According to HSE, wurtzite InP [P63mc] (-0.8% uniaxial strain along [11-20]) has a unit-cell parameter a of 4.168 angstrom, a length of lattice vector c of 6.843 angstrom, a D_calc of 4.730 g/cc, a mean nearest-neighbour distance of 2.548 angstrom, a shortest center-to-vertex distance in the In coordination polyhedron of 2.548 angstrom and a largest In–ligand distance in the first coordination shell of 2.560 angstrom. In the lab, InP (P63mc) shows a = 4.142, c = 6.801 Å (nanostructure, X-ray diffraction). In the lab, unstrained InP (zincblende, F-43m) shows a density of 4810 kg/m³ (298 K).

According to rev-vdW-DF2+SOC, La2Co2O3S2 [I4/mmm] (remark: not the ground state) has a density of states N(E) averaged over approximately EF ± 0.2 eV of 0.496 states/eV per atom, a maximum site-projected spin moment of 2.269 μ_B and a largest orbital moment magnitude on any atom of 0.071 μ_B.

According to WC, SrO3 [Aea2, orthorhombic] has a volume of 14 Å^3/atom.

According to r²SCAN, PbSn2Pt3 [R32, rhombohedral] (remark: without LO-TO splitting) has a highest optical phonon frequency at Γ of 181 cm⁻¹.

At the HSE level, CuVZr [Imma, orthorhombic] (remark: doubtful: a missing or small moment may come from starting with too little spin, or none) shows a density of states N(E) averaged over approximately EF ± 0.2 eV of 1.118 states/eV per atom.

According to vdW-DF, KCsH2 [R3m, rhombohedral] has a hole conductivity effective mass (directional harmonic mean) of 1.029 mₑ.

At the MS1 level, Al2InAsSb2 [P3m1, trigonal] shows a ΔHf of -0.2 eV/atom.

At the r²SCAN level, CdPb2S2Se [Cm, monoclinic] (under biaxial strain of +3% in the (001) plane) shows an elastic strain energy of 8.902 meV atom⁻¹ and an average of the two in-plane principal stresses (tension taken as positive) of 1.657 GPa.

At the LDA (VWN) level, AlCuFe [P4/nmm, tetragonal] shows a density of states N(E) averaged over approximately EF ± 0.2 eV of 0.491 states/eV per atom, a spin polarization ratio near the Fermi energy of -6.54 % and a maximum site-projected spin moment of 1.951 μ_B.

At the GGA-PBEsol level, Y2Si [I4/mcm, tetragonal] (remark: without LO-TO splitting) shows a highest optical phonon frequency at Γ of 258 cm⁻¹.

At the r2SCAN+rVV10 level, Ta2WSnSe8 [P3m1] shows a unit-cell parameter a of 3.482 angstrom, a length of lattice vector c of 25.94 angstrom, a D_calc of 7.904 g/cc and a mean nearest-neighbour distance of 2.612 angstrom.

According to DSH, AlBN2 [Cm, monoclinic] (under biaxial strain of -1.5% in the (001) plane) has a theoretical direct gap Eg,dir of 5.528 eV.

At the r²SCAN level, HfTiCAs [P-6m2, hexagonal] shows an electrical resistivity at 300 K of 47 μΩ cm.

According to r²SCAN, NiAuFe [I4mm, tetragonal] (remark: without LO-TO splitting) has a highest optical phonon frequency at Γ of 244 cm⁻¹.

At the r²SCAN level, D019 Ti3Sn [P63/mmc] shows a volume of 18 Å^3/atom.

According to r²SCAN, Al3In2Sc2N7 [R3m, rhombohedral] (remark: without LO-TO splitting) has a highest optical phonon frequency at Γ of 736 cm⁻¹.

At the GGA-PBEsol level, RhZrSb [F-43m, cubic] shows a theoretical energy gap of 1.2 eV.

At the r²SCAN level, Sn2Ta2S7Se [P3m1, trigonal] (remark: doubtful: it includes the strain energy of another functional's geometry) shows a ΔHf of -0.8 eV/atom.

According to BLYP, CrN [P63mc, hexagonal] has a density of states N(E) averaged over approximately EF ± 0.4 eV of 0.621 states/eV per atom.

At the r²SCAN level, TiP-type ZrAs (10 GPa) shows an electrical resistivity at 300 K of 28 μΩ cm. Measurements on ZrAs (P63/mmc) at ambient pressure find a resistivity of 393 μΩ cm (powder, 300 K, four-lead).

At the HSE level, Pd2ZrAg [P4/mmm, tetragonal] shows a theoretical energy gap of 0.0 eV.

According to BEEF-vdW, Co4LuY3C4 [I-42m, tetragonal] has a net magnetization of 0.2 μ_B/atom.

According to HISS, La2Lu2S4TeSe [C2] has a hole conductivity effective mass (directional harmonic mean) of 1.075 mₑ and an ω_max(Γ) of the simulation cell of 331.3 cm⁻¹.

According to GGA-PBEsol, SiO2 [I41/amd, tetragonal] has a softest optical mode frequency at q = 0 (negative if unstable) of 337.5 cm⁻¹.

At the GGA-PBEsol level, NbNaCs2Se4 [I-42m, tetragonal] shows a softest optical mode frequency at q = 0 (negative if unstable) of 32.98 cm⁻¹, a mean high-frequency relative permittivity of 4.691, a zero-frequency electronic refractive index (directional average) of 2.166 and a Δn (ne − no) of -0.034.

At the optB88-vdW level, CdAt2 [R-3m, rhombohedral] (1.5 GPa) shows a volume of 38 Å^3/atom.

According to HSE, Sr5AsP7 [Cm] has a theoretical energy gap of 1.7 eV.

According to HSE06+D3(BJ), PtSSe [C2/m, monoclinic] (under biaxial strain of +1.2% in the (100) plane) has a theoretical energy gap of 0.8 eV.

At the GGA-PBEsol level, Bi3Ba2 [C2/m, monoclinic] shows a volume of 38 Å^3/atom. Experiment gives Bi3Ba2 (Immm) a volume of 38.43 Å³/atom (293 K, diffraction).

According to vdW-DF-cx, ZnIr3 [Cmmm, orthorhombic] has a volume of 14 Å^3/atom.

At the r²SCAN level, La2LiZnSi2 [P-6m2] shows a D_calc of 4.951 g/cc, a mean nearest-neighbour distance of 2.754 angstrom, a unit-cell parameter a of 4.375 angstrom, a length of lattice vector c of 8.219 angstrom and an average of the 3 shortest interatomic distances from the Li site of 2.526 angstrom.

At the DFT-LDA level, SrMg5 [P6/mmm] shows a compression modulus of 37 GPa.